Computed values

ordered AlTe0.25Se0.25S0.5 (space group No. 156) / PBE0 / calculated smallest direct gap: 2.594 eV
NbMoN2 (space group No. 164), +3% biaxial strain in the (11-20) plane, other dimensions held / GGA-PBE / electronic DOS in a window of about ±0.2 eV centered on the Fermi energy: 0.457 states/eV per atom / E_strain: 45.06 meV/atom / avg. in-plane stress (+ = tension): 21.02 GPa
BaPbN2C2S2Cl2 (space group No. 6), -2.4% uniaxial strain along [010] / GGA-PBEsol / lattice parameter a: 5.744 Å / lattice constant b: 4.318 Å / lattice parameter c: 8.717 Å / D_calc: 4.139 g/cm^3 / mean distance to the closest neighbouring atom: 1.950 Å / shortest S–neighbor distance in the first coordination shell: 1.621 Å
YNbO4 (space group P-4m2), at 4 GPa / GW (G₀W₀@PBE) / calculated smallest direct gap: 3.149 eV [measured: YNbO4 (C2/c) at ambient pressure: optical gap 4.4 eV (luminescence excitation spectrum)]
hexagonal BN, +3% uniaxial strain along [0001] / optB88-vdW / calculated band gap: 3.52 eV [measured: unstrained BN (hexagonal, P63/mmc): band gap 6.4 eV (approximate)]
rutile ZnF2, +0.75% shear strain between [001] and [100] / GGA-PBE / E_strain: 0.072 meV/atom / shear stress τ: 0.239 GPa
ordered Hg0.4Mg0.6S0.8Se0.2 (space group No. 160), +2% biaxial strain in the (0001) plane / GGA-PBEsol (remark: doubtful: the gap is so narrow that the bands may be inverted) / electron effective mass: 0.07 m₀
WGeSi (space group Cm), -4.5% uniaxial strain along [010] / r²SCAN / d_max from Si to its first coordination shell: 2.754 Å / average Poisson strain: 1.032 %
cubic PbTiO3 (space group Pm-3m) / GGA-PBE (remark: without LO-TO splitting) / maximum zone-center phonon frequency (no LO-TO splitting): 463 cm⁻¹ [measured: PbTiO3 (tetragonal perovskite, P4mm): highest zone-centre phonon 626.8 cm⁻¹ (ceramic, 300 K, unpolarised Raman)]
NiTlFeO4 (space group Pnma) / r²SCAN / largest single-site spin moment (m_max): 4.120 μ_B
CsBr (space group No. 194) / GGA-PBEsol / formation enthalpy: -1.86 eV per atom [measured: CsBr (CsCl type, Pm-3m): formation enthalpy -394.4 kJ/mol (298 K)]
ordered Sr0.5Ca1.5ZnP2 (space group No. 38) / PBE+D3(BJ) (remark: doubtful: the gap is so narrow that the bands may be inverted) / electron effective mass: 0.51 m₀
In2GaAlO6 (space group P-6m2), -0.5% biaxial strain in the (0001) plane / GGA-PBE / total (electronic + ionic) dielectric constant: 11.8
RuCoSi4 (space group No. 166) / PET-OMat-S (machine-learned potential) / stiffness matrix element C44: 67.83 GPa
Mg4Zn3O7 (space group No. 166), +2.4% biaxial strain in the (0001) plane / r²SCAN / volume: 9.8 Å3/atom
ordered Hf0.5Zr0.5Cl4 (space group No. 3), +2% biaxial strain in the (100) plane / HSE06@PBE / calculated band gap: 5.24 eV
scheelite-type YCrO4 / SCAN / magnetization M: 0.17 μB per atom
ordered Ti0.5Hf0.5O2 (space group No. 216) / MACE-MPA-0 (machine-learned potential) / volume: 27.7 Å3/atom
FePtCo6 (space group No. 123) / GGA-PBEsol / volume: 11.2 Å3/atom
Ge8SSe3Te4 (space group Pm) / HSE06@PBE / calculated smallest direct gap: 0.709 eV
MnBi2Se2Te2 (space group No. 160), +1% biaxial strain in the (0001) plane / GGA-PBE / largest single-site spin moment (m_max): 4.370 μ_B
ordered Sn0.625Ge0.125Si0.25 (space group No. 8) / GGA-PBE / volume: 30.5 Å3/atom
YCuOS (space group No. 25), +0.8% biaxial strain in the (001) plane / GGA-PBEsol (remark: without LO-TO splitting) / maximum zone-center phonon frequency (no LO-TO splitting): 461 cm⁻¹
TiPt4Al (space group No. 216) / EAM (force field) / volume: 16.3 Å3/atom
InAlN2 (space group P3m1), +1.5% uniaxial strain along [0001], other dimensions held / GGA-PBEsol / E_strain: 2.751 meV/atom / uniaxial stress (tension positive): 4.884 GPa
ordered CoGe0.25Si0.75 (space group No. 4), +1.5% uniaxial strain along [001] / PET-OMat-S (machine-learned potential) / volume: 11.3 Å3/atom
Cd2ZnS2Se (space group No. 44), +2% uniaxial strain along [100] / GGA-PBEsol / direction-averaged hole mass mh (harmonic mean): 0.276 m₀ / E_strain: 1.522 meV/atom / uniaxial stress (tension positive): 1.122 GPa
ordered TiPtSi0.5Ge0.5 (space group No. 115), -3.6% uniaxial strain along [100], other dimensions held / GGA-PBE / E_strain: 19.46 meV/atom / uniaxial stress (tension positive): -10.04 GPa
ordered Sn0.2Si0.8C (space group No. 160), +1.5% biaxial strain in the (10-10) plane / PET-MAD-S 1.6 (machine-learned potential) / volume: 11.8 Å3/atom
YScGa4N6 (space group No. 8) / GW (G₀W₀@PBE) / calculated smallest direct gap: 3.680 eV
Ga4N2PAs (space group No. 156), +2.25% uniaxial strain along [0001], other dimensions held / r²SCAN / calculated band gap: 0.00 eV
TiMo3CN3 (space group No. 156), +1.12% shear strain between [1-100] and [0001] / MS2 / electronic DOS in a window of about ±0.2 eV centered on the Fermi energy: 0.311 states/eV per atom